DFT results

formula  symmetry  case  measured  method  result
InY2AlN4  P-4m2  -  -  SevenNet-l3i5+D3(BJ) (machine-learned potential)  volume 14.9 Å³ per atom
FeNi5  P-3m1  at 8 GPa  -  PET-OMat-S (machine-learned potential)  volume 10.3 Å³ per atom
HfWO4  Pc  -  -  MACE-MPA-0 (machine-learned potential)  shear modulus (Hill average) 64.57 GPa; Young's modulus (Hill average) 173.7 GPa; Poisson's ratio (Hill average) 0.345; longitudinal speed of sound in a polycrystal 5.207 km/s; transverse speed of sound in a polycrystal 2.534 km/s; elastic Debye temperature 373.0 K
bismuth antimonate  P-4m2  -  BiSbO4 (C2/c): volume 12.86 Å³/atom (293 K, diffraction)  DFT-PBE  volume 13.3 Å³ per atom